Compound, Space group, Case, Functional, Remark, Result, expt.
La2CuO4, Cmce, "Li substituting for Cu, 1 in 4", DFT-PBE, -, length of lattice vector a 5.329 Å; b lattice parameter 13.12 Å; length of lattice vector c 5.499 Å; average nearest-neighbor distance at the 4-coordinate dopant site 1.969 Å; relative change in mean atomic volume -1.910 %, -
CdZnS2, R3m, "(11-20) surface, 9.8 Å film", DFT-HSE06, -, VBM depth below vacuum 6.71 eV, -
MgCd2S3, P63mc, "In substituting for Cd (site 2 of 2), 1 in 12", DFT-r2SCAN, "doubtful: the moment doesn't fit the electron count, so bands are partly filled on this k-mesh", total spin moment per cell 0.778 μ_B; largest atomic spin magnetic moment 0.206 μ_B, -
Na₂HgO₂, -, "(110)-oriented film, ~7 Å thick, outermost Hg replaced by Pb", PBE+D3(BJ), -, CBM depth below vacuum 2.90 eV, -
Ta₈C₅, R3̄m, "neutral missing tantalum atom (v_Ta) (3-fold site), simulation box of 26 atoms", LAK, -, average DOS within approximately ±0.4 eV of the Fermi level 0.390 states/eV per atom, -
rock-salt ZrN, Fm-3m, "(001) surface, 13.7 Å film", DFT-PBEsol, -, specific surface energy 1.59 J/m², -
Nb₃C₂N, P6₃22, -, SCAN, doubtful: it includes the strain energy of another functional's geometry, "energy of mixing ΔE_mix (reference states: NbN and NbC, both in space group P63/mmc) -2.199 meV atom⁻¹", -
NbWS₂Te₂, P6̄m2, -, rSCAN, -, average DOS within approximately ±0.4 eV of the Fermi level 0.512 states/eV per atom, -
24H-CdI2, P3m1, "sheet, 4 layers", r²SCAN+D3(BJ), -, harmonic average of the effective mass of holes over crystal directions 0.788 m_0, -
SrPt₅, P6/mmm, -, MACE-MPA-0 (machine-learned potential), -, cell volume per atom 19.2 A^3/atom, volume = 18.35 Å³/atom (diffraction)
ordered Cd₀.₅Hg₀.₅Te, P3m1, "substitutional gallium impurity at the mercury site (Ga_Hg), substitution level 1/9", PBE+D3, doubtful: it includes the strain energy of another functional's geometry, energy of substitution -0.14 eV, -
AlBNP, P3m1, -, PET-OMAD-S (machine-learned potential), -, cell volume per atom 11.4 A^3/atom, -
ScBi₂FeO₆, R3, "substitutional manganese impurity at the iron site (Mn_Fe), substitution level 1/4", DFT-r2SCAN, not the ground state; doubtful: it includes the strain energy of another functional's geometry, energy of substitution -0.94 eV, -
ordered SnS₁.₅Se₀.₅, Cm, -, DFT-HSE06, -, computed band gap 1.74 eV, -
GaTeCl, Pnnm, "atomically thin sheet, 1 layer thick", DFT (LDA), -, electron band mass 0.30 m_0, -
GaAlPSb, R3m, "substitutional selenium impurity at the phosphorus site (Se_P), substitution level 1/7", DFT-PBEsol, -, energy of substitution 0.01 eV, -